r2SCAN predicts that CaSn2 in Cmcm has a heat of formation of -0.4 eV per atom. r2SCAN+rVV10 gives BaSn4Te5 in R-3m a heat of formation of -0.6 eV per atom. r2SCAN+rVV10 gives YHTe in P-6m2 a heat of formation of -1.4 eV per atom. r2SCAN+rVV10 predicts that CsNa2Au3Bi2 in R-3m has a heat of formation of -0.4 eV per atom. r2SCAN gives NaBaLuF6 in I-4 a heat of formation of -3.9 eV per atom. r2SCAN+rVV10 predicts that KNaSe in Pnma has a heat of formation of -1.3 eV per atom. r2SCANh gives KSeO2F in Pc a heat of formation of -1.6 eV per atom. rev-vdW-DF2 gives (NO2)H2F2(HF2) in C2/m a heat of formation of -1.2 eV per atom. r2SCAN+rVV10 predicts that CrSb2S4Br in C2/m has a heat of formation of -0.6 eV per atom. r2SCAN+rVV10 gives Na2Li2Cu4S5 in R-3m a heat of formation of -0.8 eV per atom. r2SCAN gives Sr2Sn3Bi3 in R-3m a heat of formation of -0.4 eV per atom. r2SCAN+rVV10 predicts that Al2Te5 in C2/m has a heat of formation of -0.4 eV per atom. r2SCAN gives ZrCoC2 in Amm2 a heat of formation of -0.3 eV per atom. r2SCAN gives TaVO5 in P4/n a heat of formation of -2.8 eV per atom. vdW-DF-cx predicts that AgAuBr2 in C2/m has a heat of formation of -0.1 eV per atom. HSE06 gives SrTeO3 in R3m a heat of formation of -1.8 eV per atom. r2SCAN predicts that ferroelectric KH2PO4 has a heat of formation of -2.0 eV per atom. In experiments on KH2PO4 (I-42d), the formation enthalpy is -1568 kJ/mol (298.15 K, National Bureau of Standards evaluation). r2SCAN gives famatinite-type Cu3AsSe4 a heat of formation of -0.2 eV per atom. In experiments on it, the formation enthalpy is -150 kJ/mol (at 298 K, by electromotive force measurements). r2SCAN+rVV10 gives Cs2PdAs2 in Cmcm a heat of formation of -0.4 eV per atom. HSE06+D3 predicts that Sr3Pb5TeBr14 in Cm has a heat of formation of -1.5 eV per atom. r2SCAN gives Ag6CdSb in Pmm2 a heat of formation of 0.0 eV per atom. r2SCAN gives Ba2(O2)F2 in C2/m a heat of formation of -3.1 eV per atom. r2SCAN+rVV10 gives Cs2PbCl6 in Fm-3m a heat of formation of -1.7 eV per atom. r2SCAN+rVV10 predicts that K2NaAlF6 in Fm-3m has a heat of formation of -3.5 eV per atom. r2SCAN+rVV10 gives CaLa3SnSe3 in Pm-3m a heat of formation of -1.9 eV per atom. r2SCAN+rVV10 gives LiAl(BF4)F3 in R3 a heat of formation of -3.3 eV per atom. r2SCAN+rVV10 gives InGaAl2Sb4 in R3m a heat of formation of -0.2 eV per atom. r2SCAN predicts that hexagonal Laves phase MoBe2 has a heat of formation of -0.3 eV per atom. r2SCAN predicts that NaLi2Sn2 in P4/mbm has a heat of formation of -0.3 eV per atom. r2SCAN predicts that cubic perovskite CsCaBr3 in Pm-3m has a heat of formation of -2.3 eV per atom. r2SCAN gives MgTiRuSn in F-43m a heat of formation of -0.3 eV per atom. r2SCAN+rVV10 gives fcc Sc (NSP calculation) a heat of formation of 0.1 eV per atom.